GFN1-xTB (tight binding) gives Ge5Si7 in P3m1, #156 (+2% [1-100] uniaxial strain, lateral dimensions fixed) (remark: doubtful: the gap is so narrow that the bands may be crossed or inverted) a calculated smallest direct gap of 0.459 eV. r2SCAN meta-GGA gives ScNiSb in F-43m, #216 (constrained to the LuNiSb lattice) a calculated smallest direct gap of 1.242 eV. GW (G0W0 from PBE) predicts that ordered GaP0.5As0.5 in P3m1, #156 (constrained to the Al2PAs lattice) has a calculated smallest direct gap of 1.488 eV. Experimentally, GaP0.5As0.5 (alloy, F-43m) has a smallest direct gap of 2.04 eV (polycrystal, 1e+17 carriers per cm³, 300 K, electroreflectance). r²SCAN+rVV10 predicts that ordered Ge0.5Sn0.5S1.5Se0.5 in P3m1, #156 (ε_biax = -1.5% in the (0001) plane) (remark: doubtful: the gap is so narrow that the bands may be crossed or inverted) has a calculated smallest direct gap of 0.864 eV. SCAN gives ordered Sc0.4Ga0.4Al0.2N in I4mm, #107 (constrained to the Sc2In2AlN5 lattice) a calculated smallest direct gap of 1.047 eV. HSE06@PBE gives a 2D sheet of BiSbSe3 a calculated smallest direct gap of 1.491 eV. GGA-PBEsol gives anti-Ruddlesden-Popper Ca4Sb2O a calculated smallest direct gap of 1.085 eV. GGA-PBEsol predicts that Te2V2O9 in Fdd2, #43 (ε_biax = +3% in the (001) plane) has a calculated smallest direct gap of 2.096 eV. When unstrained Te2V2O9 (Fdd2) is measured, the band gap is 2.0 eV (single crystal, absorption edge). GGA-PBE gives Zn3Se2Te in Imm2, #44 a calculated smallest direct gap of 0.931 eV. revTPSS predicts that Mg3Al2N4 in C2/c, #15 (uniaxial strain ∥ [100]: +2.4%) has a calculated smallest direct gap of 2.813 eV. r2SCAN meta-GGA predicts that GaAlAs2 in P3m1 has a calculated smallest direct gap of 1.207 eV. GGA-PBEsol predicts that HfSiO4 (hafnium silicate) in F-43m, #216 (ε_biax = +2% in the (001) plane) has a calculated smallest direct gap of 4.758 eV. DFT-LDA gives InSbSe2Te in R3m, #160 (remark: doubtful: the gap is so narrow that the bands may be crossed or inverted) a calculated smallest direct gap of 0.275 eV. DFT-LDA gives Cd3Br4Cl2 in P-1, #2 (ε_biax = -2.4% in the (100) plane) a calculated smallest direct gap of 2.832 eV. HSE06 hybrid DFT predicts that Ga3Al3P5Sb in P3m1, #156 has a calculated smallest direct gap of 0.446 eV. GGA-PBEsol predicts that ZrHfSiO6 in P2 (at 1.5 GPa) has a calculated smallest direct gap of 4.901 eV. rev-vdW-DF2 gives TiGeO4 in P-4m2, #115 a calculated smallest direct gap of 1.959 eV. PBE0 predicts that Pb3HfZr2O9 in Cmmm (on the lattice of Pb3HfTi2O9) has a calculated smallest direct gap of 4.184 eV. HSE06@PBE gives a 2D sheet of GaTe (gallium telluride) (εyy = +4%, other strain components zero, y in-plane and ⊥ shortest lattice vector) a calculated smallest direct gap of 2.277 eV. PBE0@PBE gives BaAl2ZrO6 in R32, #155 a calculated smallest direct gap of 5.707 eV. SCAN predicts that InGa5As6 in P3m1, #156 has a calculated smallest direct gap of 0.210 eV. GGA-PBE predicts that MgCd3Zn4O8 in Pm (+2.25% uniaxial strain along [001], other dimensions held) has a calculated smallest direct gap of 0.352 eV. HSE06@PBE predicts that PbCdSe2 in Cm, #8 has a calculated smallest direct gap of 1.418 eV. GW (G0W0 from PBE) gives zinc-blende Si0.5Ge0.5 in F-43m, #216 (2 GPa) a calculated smallest direct gap of 3.123 eV. GGA-PBE predicts that Al2AsSb in P3m1 (-2% biaxial strain in the (0001) plane) has a calculated smallest direct gap of 0.439 eV. AM05 gives fluorite lead fluoride a calculated smallest direct gap of 4.550 eV. As measured, it has a band gap of 5.84 eV (298 K, reflectance). r2SCAN meta-GGA gives BaCaTi2O6 in Pmm2 a calculated smallest direct gap of 2.712 eV. PBE+D3(BJ) gives Cd2SeTe in R3m (+2% biaxial strain in the (0001) plane) a calculated smallest direct gap of 0.237 eV. GW (G0W0 from PBE) predicts that zinc-blende CdS in F-43m has a calculated smallest direct gap of 1.789 eV. Measurements on it find a band gap of 2.5 eV. PBE+D3(BJ) gives ordered InSe0.75S0.25 in P3m1, #156 a calculated smallest direct gap of 0.417 eV. r2SCAN meta-GGA predicts that CsSbP2O8 in P-3, #147 (uniaxial strain ∥ [0001]: -1.6%) has a calculated smallest direct gap of 3.834 eV. HSEsol gives GaAlO3 in R-3c, #167 (2.5 GPa) a calculated smallest direct gap of 4.805 eV. In the lab, GaAlO3 (alloy, R-3c) shows a band gap of 6.45 eV (film, XPS energy-loss onset).